Computed values

ordered In0.25Ga0.5Al0.25As0.5P0.5 (space group Pm), superlattice with 1/1 periodicity; DFT (PBEsol); theoretical E_g 0.40 eV
ordered Mg0.5Zn0.5O (space group P3m1), superlattice with 1/1 periodicity; HSE06@PBE; theoretical E_g 3.46 eV [experimental value: Mg0.5Zn0.5O (alloy): band gap = 4.5 eV (film)]
Sb2SeTe2, atomically thin sheet, bilayer, 180° twist, Se on top of Te; PBE+D3(BJ); bilayer E_bind per unit area 0.236 J/m2
Sc2AlGaN4 (space group P3m1), 1 + 1 superlattice; PET-OMAD-S (machine-learned potential); K_0 158 GPa
AlAsB2P2 (space group I-4m2); DFT (PBEsol); hole effective mass m_h* harmonically averaged over directions 0.280 m_e
GaSbSe3 (space group Cc); MACE-MPA-0 (machine-learned potential); K_0 18 GPa
STeW, atomically thin sheet, bilayer, 180° twist, S on top of Te; PBE+D3(BJ) (remark: doubtful); conduction band minimum below the vacuum level 3.01 eV
ordered AlAs0.5P0.5 (space group R3m), superlattice with 1/1 periodicity; PBE0; theoretical E_g 2.78 eV
InSc2 (space group P6_3/mmc); DFT (PBE); a 5.048 Å; unit cell dimension c 6.280 Å; crystallographic density D_x 4.905 g/cm³; average nearest-neighbor distance ⟨d_NN⟩ 2.990 Å; average distance between Sc and its 11 nearest neighbours 3.226 Å [experimental value: a = 5.05, c = 6.3 Å (powder)]
CaLa (space group P4/mmm), superlattice with 3/3 periodicity; PET-MAD-S 1.6 (machine-learned potential) (remark: doubtful: it relaxed to a cell whose proportions differ from the given one's by over 8%); mean atomic volume 39.4 Å3/atom
AsCdMg2P (space group Pmm2), superlattice with 1/1 periodicity; MACE-MPA-0 (machine-learned potential); G_VRH 25.05 GPa; VRH-averaged elastic modulus E 65.68 GPa; maximum zone-centre vibrational frequency of the computational cell 263.4 cm^-1
S2W, atomically thin sheet, bilayer, 0° twist, S atop S; PBE+D3(BJ); conduction band minimum below the vacuum level 3.85 eV
Y3SiGeF (space group Pmm2), 1 + 1 superlattice; DFT (PBE); mean atomic volume 23.8 Å3/atom
Cl2Co, atomically thin sheet, bilayer, parallel stacking, Cl above subsurface Cl; DFT-LDA; WF 6.23 eV
ZrWN2 (space group P-6m2); r2SCAN meta-GGA; E_f -0.89 eV per atom
ordered Hf0.5Zr0.5Ta0.5Nb0.5S4 (space group P2/m), superlattice with 1/1 periodicity; r2SCAN+rVV10; theoretical E_g 0.00 eV
Cs2PdC2 (space group P-3m1); PET-MAD-S 1.6 (machine-learned potential); mean atomic volume 29.4 Å3/atom [experimental value: volume = 29.02 Å³/atom (diffraction)]
ordered In0.5Ga0.5N (space group Pmc2_1); DFT (PBEsol); mean atomic volume 13.3 Å3/atom
BaLaSi4 (space group P6/mmm); r2SCAN meta-GGA; theoretical E_g 0.00 eV
C2TaTiVW (space group Pm), superlattice with 2/2 periodicity; r2SCAN meta-GGA; mean atomic volume 12.5 Å3/atom
ordered Cd0.5Mg0.25Zn0.25Te (space group P222_1), superlattice with 2/2 periodicity; PET-OMat-S (machine-learned potential); mean atomic volume 34.1 Å3/atom
CdCl2, atomically thin sheet, 2L, θ = 180°, Cl atop Cl; MS2; theoretical E_g 4.32 eV
CdSe2Sn (space group R-3m); DFT (PBEsol); crystallographic density D_x 6.620 g/cm³; average nearest-neighbor distance ⟨d_NN⟩ 2.871 Å; a 4.126 Å; unit cell dimension c 19.85 Å; average distance between Se and its 6 nearest neighbours 2.902 Å
Au3Li (space group P6_3/mmc); PW91; electronic density of states near the Fermi level (within about 0.4 eV) 0.222 states/eV per atom
BiSbSe2Te, atomically thin sheet, bilayer, parallel stacking, Se over Te; PBE+D3(BJ); bilayer E_bind per unit area 0.417 J/m2
ClCsI2Sn (space group P4/mmm); DFT (PBEsol) (remark: doubtful: the gap is so narrow that the bands may be inverted); hole effective mass m_h* harmonically averaged over directions 0.036 m_e
Au3BrPRb (space group P3m1); DFT (PBEsol) (remark: doubtful: the gap is so narrow that the bands may be crossed or inverted); theoretical E_g 0.10 eV
CoMnO6Ru2 (space group R3), superlattice with 1/1 periodicity; WC (remark: not the ground state); mean atomic volume 9.8 Å3/atom
ordered Zn0.5Cd0.5Te (space group P-4m2); PET-MAD-S 1.6 (machine-learned potential); E_f -0.58 eV per atom
Cd3STeSe (space group Pmm2), 2 + 2 superlattice; RPBE; hole effective mass m_h* harmonically averaged over directions 0.350 m_e
B4CoFe2Ni (space group Pm), superlattice with 1/1 periodicity; SevenNet-0 (machine-learned potential); G_VRH 76.21 GPa; VRH-averaged elastic modulus E 208.0 GPa; maximum zone-centre vibrational frequency of the computational cell 690.7 cm^-1
MnCoPtNi (space group P4mm); DFT (PBEsol); E_f -0.02 eV per atom